According to PBEsol, KMgNiO6I (space group P312, #149) has a net magnetization of 0.20 Bohr magnetons per atom.
According to revPBE, GdYN2 (space group P-6m2, #187) (pressure: 10 GPa) has a net magnetization of 1.75 Bohr magnetons per atom.
At the TPSS level, Mn6InGaC2 (space group P4/mmm, #123) (biaxial ε∥ = +1.5%, (001) plane) shows a net magnetization of 1.26 Bohr magnetons per atom.
According to PBEsol, MoRhCo2 (space group P3m1) has a net magnetization of 0.65 Bohr magnetons per atom.
According to PBE, MnFePd3Ni3 (space group P4mm, #99) (biaxial ε∥ = -0.5%, (001) plane) has a net magnetization of 1.19 Bohr magnetons per atom.
At the PBEsol level, Co2Pd (space group P-3m1, #164) (uniaxial strain ε = +0.75% along [0001]) shows a net magnetization of 1.27 Bohr magnetons per atom.
At the WC level, Cd2Re2O7 (space group Fd-3m) shows a net magnetization of 0.00 Bohr magnetons per atom.
At the LDA level, CoPd (space group P-6m2, #187) (uniaxial strain ε = -2.4% along [11-20]) shows a net magnetization of 1.08 Bohr magnetons per atom. When unstrained CoPd (phase not stated) is measured, the saturation moment per atom is 1.16 μB.
At the PBE+U level, Pb3V4O13 (space group R3m, #160) shows a net magnetization of 0.00 Bohr magnetons per atom.
According to LDA, La2MnTiO6 (space group Fm-3m) has a net magnetization of 0.10 Bohr magnetons per atom.
According to PBE, rock-salt CeTe (biaxial ε∥ = +1.5%, (001) plane) has a net magnetization of 0.52 Bohr magnetons per atom.
At the r²SCAN level, glaserite-type Rb3YV2O8 shows a net magnetization of 0.00 Bohr magnetons per atom.
At the HSE06 level, Li2CoTiO4 (space group P-1, #2) shows a net magnetization of 0.38 Bohr magnetons per atom.
According to LDA, LiVNBr (space group P-6m2, #187) has a net magnetization of 0.09 Bohr magnetons per atom.
At the r²SCAN level, MnFe5Se6 (space group P-3m1, #164) shows a net magnetization of 0.79 Bohr magnetons per atom.
At the LDA level, a sheet of HfZrVSe6 (+0.5% biaxial strain in its plane) shows a net magnetization of 0.20 Bohr magnetons per atom.
According to PBEsol, CoNiAl3 (space group R3m) (-2% biaxial strain in the (0001) plane) has a net magnetization of 0.26 Bohr magnetons per atom.
At the PBEsol level, TiHf2NbO8 (space group Pmmm) (-1.2% biaxial strain in the (100) plane) shows a net magnetization of 0.03 Bohr magnetons per atom.
According to PBEsol, Fe2OF3 (space group Cmcm, #63) (remark: not the ground state; doubtful) has a net magnetization of 1.50 Bohr magnetons per atom.
At the PBE level, Sr2IrPdO6 (space group I4/m, #87) shows a net magnetization of 0.25 Bohr magnetons per atom.
At the PBE+U level, Rb2YV5O15 (space group Cmmm, #65) shows a net magnetization of 0.00 Bohr magnetons per atom.
At the LDA level, MnFe2Al (space group I4/mmm, #139) (pressure: 3 GPa) shows a net magnetization of 0.00 Bohr magnetons per atom. In experiments on MnFe2Al (Fm-3m) at ambient pressure, the saturation moment per atom is 0.33 μB (spontaneous magnetisation).
According to PBE+U, CdFeNb2O7 (space group Ima2, #46) has a net magnetization of 0.00 Bohr magnetons per atom.
At the LDA level, VSe (space group Fm-3m, #225) (starting from the R-3m structure) (remark: not the ground state) shows a net magnetization of 1.35 Bohr magnetons per atom.
According to rev-vdW-DF2, Re2S3Se (space group P3m1, #156) (same cell size and shape as W2S3Se) has a net magnetization of 0.04 Bohr magnetons per atom.
At the WC level, La3FeAl2O9 (space group P4/mmm, #123) (biaxial ε∥ = +2.4%, (001) plane) shows a net magnetization of 0.21 Bohr magnetons per atom.
According to r²SCAN, β-Co has a net magnetization of 1.84 Bohr magnetons per atom. Experimentally, it has a saturation moment per atom of 1.7 μB (fcc, approximate value).
According to LDA, Pb2V2Te5 (space group P-3m1, #164) has a net magnetization of 0.46 Bohr magnetons per atom.
At the PBEsol level, Mn3FePd3Ni (space group Imm2, #44) (uniaxial strain ε = -1.5% along [100]) (remark: not the ground state) shows a net magnetization of 1.98 Bohr magnetons per atom.
According to LDA, Mn2As (space group P4/nmm, #129) (uniaxial strain ε = +1.2% along [110]) has a net magnetization of 1.67 Bohr magnetons per atom.
According to PBEsol, Mn4Co4CN (space group P4/mmm, #123) has a net magnetization of 1.40 Bohr magnetons per atom.
According to PBEsol, Fe4Ni (space group Fmmm) has a net magnetization of 1.90 Bohr magnetons per atom. Experiment gives Fe0.8Ni0.2 (alloy) a saturation moment per atom of 2.22 μB.